DFT results

compound, symmetry, system, theory, remark, result, measured
c-boron phosphide, -, -, DFT-LDA, -, shear modulus (VRH average) 171.9 GPa; Hill Young's modulus E_H 387.2 GPa; elastic modulus C11 359.8 GPa; elastic modulus C12 79.20 GPa; elastic modulus C44 196.9 GPa, "shear modulus 136 GPa, Young's modulus 362 GPa (polycrystal, nanoindentation), C11 315 GPa (293 K), C12 100 GPa (293 K), C44 160 GPa (293 K)"
SnBeS2, Cm, -, r²SCAN+rVV10, -, theoretical E_gap 1.6 eV, -
Pb8SSe7, Amm2, -, rev-vdW-DF2, -, CBM effective mass 0.15 m0, -
Ga3AlAs4, Amm2, at 2 GPa, GW (G₀W₀@PBE), -, theoretical lowest direct bandgap 1.354 eV, "Ga0.75Al0.25As (alloy, F-43m): band gap 1.81 eV (film, 300 K, direct, reflectivity)"
Zn2SnO4 (zinc orthostannate), Pbam, biaxially strained by -0.5% in the (001) plane, DFT (r2SCAN), -, length of lattice vector a 5.172 Å; length of lattice vector b 9.544 Å; c-axis length 3.273 Å; calculated density 6.445 g/cm³; mean nearest-neighbor separation 1.953 Å; shortest O–neighbor distance in the first coordination shell 1.931 Å, "unstrained Zn2SnO4 (spinel, Fd-3m): density 6.393 g/cm³ (X-ray density)"
Ni2SnBi, P-6m2, -, MACE-MPA-0 (machine-learned potential), -, incompressibility 89 GPa, -
GeSiN2O, Cc, +2% axial strain along [010] at fixed cross-section, BLYP, -, theoretical E_gap 3.2 eV, -
Li4NbO4, I4/m, biaxially strained by +2% in the (001) plane, PET-OMat-S (machine-learned potential), -, energy relative to the unstrained structure 2.978 meV per atom; ⟨σ_∥⟩ (tension positive) 2.373 GPa, -
BaAg2S2, P-3m1, "+3% equibiaxial strain in (10-10), other strain components zero", DFT (r2SCAN), -, theoretical E_gap 1.2 eV, -
PtNiAgCu5, Pmm2, -0.75% uniaxial strain along [001], DFT (PBEsol), -, D(E) averaged from about 0.2 eV below to about 0.2 eV above E_F 0.481 states/eV per atom; energy relative to the unstrained structure 0.219 meV per atom; longitudinal stress in uniaxial tension (+) or compression (−) -0.614 GPa, -
ZrPd4AuZn2, R-3m, at 2.5 GPa, DFT (r2SCAN), -, average volume per atom 16 Å³ per atom, -
ordered InAs0.25Sb0.75, P-43m, -, DFT (PBEsol), -, shear modulus (VRH average) 21.12 GPa; Hill Young's modulus E_H 54.86 GPa; elastic modulus C11 64.32 GPa; elastic modulus C12 35.96 GPa; elastic modulus C44 27.59 GPa, -
CoFePt3Ni3, P-4m2, -, PET-OMat-S (machine-learned potential), without LO-TO splitting, top zone-centre optical mode 242 cm-1, -
Ca2TiRuO6, P4/mmm, -, DFT (r2SCAN), doubtful, E_f -2.7 eV per atom, -
AgCuCo, I4mm, at 3 GPa, DFT (PBEsol), -, D(E) averaged from about 0.2 eV below to about 0.2 eV above E_F 0.997 states/eV per atom; ⟨v_F⟩ 3.057 10⁵ m/s; spin polarization near the Fermi level -70.10 %; max. atomic spin moment m_s 1.607 μB, -
SnSSe, P3m1, -, PBE+D3(BJ), -, theoretical E_gap 0.5 eV, "SnSSe (alloy, P-3m1): band gap 1.59 eV (nanostructure, diffuse reflectance)"
GeBiSbTe4, -, "sheet, +1.5% uniaxial strain along a shortest lattice vector", DFT (PBEsol), doubtful, ionization energy 4.6 eV, -
SnF2 (stannous fluoride), P4_12_12, biaxially strained by +2% in the (110) plane, DFT (PBE), -, length of lattice vector a 5.335 Å; c-axis length 8.756 Å; calculated density 4.177 g/cm³; mean nearest-neighbor separation 2.113 Å; shortest Sn–neighbor distance in the first coordination shell 2.113 Å; longest center-to-vertex distance in the Sn coordination polyhedron 2.371 Å, "unstrained SnF2 (monoclinic, C2/c): density 4.875 g/cm³ (single crystal, 293 K, X-ray)"
cubic lanthanum aluminate, -, biaxially strained by +1% in the (111) plane, PBE+D4, -, average volume per atom 11 Å³ per atom, unstrained LaAlO3 (Pm-3m): volume 11.11 Å³/atom (diffraction)
WZrSb2Cl2, P-6m2, -, rev-vdW-DF2, -, calculated density 7.177 g/cm³; mean nearest-neighbor separation 2.706 Å; length of lattice vector a 3.297 Å; c-axis length 14.48 Å; mean distance between the zirconium site and the 6 closest atoms 2.589 Å, -
trigonal selenium, -, "+2.4% equibiaxial strain in (0001), other strain components zero", PBE+D3(BJ), -, mean nearest-neighbor separation 2.436 Å; shortest Se–neighbor distance in the first coordination shell 2.436 Å; longest center-to-vertex distance in the Se coordination polyhedron 2.436 Å, -
ordered Ta0.5Nb0.5P, Imm2, -, DFT (PBE), -, length of lattice vector a 3.338 Å; length of lattice vector b 3.342 Å; c-axis length 34.27 Å; calculated density 8.750 g/cm³; mean nearest-neighbor separation 2.537 Å; shortest Ta–neighbor distance in the first coordination shell 2.534 Å, -
ZrS2 (zirconium disulfide), Pca2_1, uniaxially strained by +1.5% along [100], DFT (PBEsol), -, wavenumber of the lowest-lying optical phonon at the Brillouin zone centre (negative if imaginary) 84.71 cm-1, -
LaPb2TaO6, R-3, -, SevenNet-l3i5+D3(BJ) (machine-learned potential), -, average volume per atom 16 Å³ per atom, -
ordered Hf0.5Ti0.5O2, Pmmn, -, MACE-MPA-0 (machine-learned potential), -, average volume per atom 11 Å³ per atom, -
ordered Mg0.5Cd0.25Zn0.25O, P3m1, "P3m1 ordering, 20% unlike pairs", MACE-MPA-0 (machine-learned potential), -, energy relative to the P3m1 ordering with 40% unlike pairs 9.060 meV per atom, -
CaZrO3 (calcium zirconate), Cm, -, DFT (PBE), doubtful, harmonic mean of the directional hole effective masses 2.987 m0, -
AgBiGe2P4, I-4, "+2% equibiaxial strain in (001), other strain components zero", DFT-LDA, -, theoretical E_gap 0.0 eV, -
IrCu2Al, R3m, at 7.5 GPa, DFT (r2SCAN), -, average volume per atom 12 Å³ per atom, -
NiCu2Al, R-3m, uniaxially strained by +1.5% along [0001], DFT (PBEsol), -, length of lattice vector a 2.598 Å; c-axis length 24.71 Å; calculated density 7.339 g/cm³; mean nearest-neighbor separation 2.526 Å; shortest Cu–neighbor distance in the first coordination shell 2.504 Å; longest center-to-vertex distance in the Cu coordination polyhedron 2.598 Å, -
MgZn4O5, C2/m, -, r²SCAN+D4, -, CBM effective mass 0.25 m0, -
WSbI, P-6m2, at 3 GPa, rev-vdW-DF2, -, average volume per atom 23 Å³ per atom, -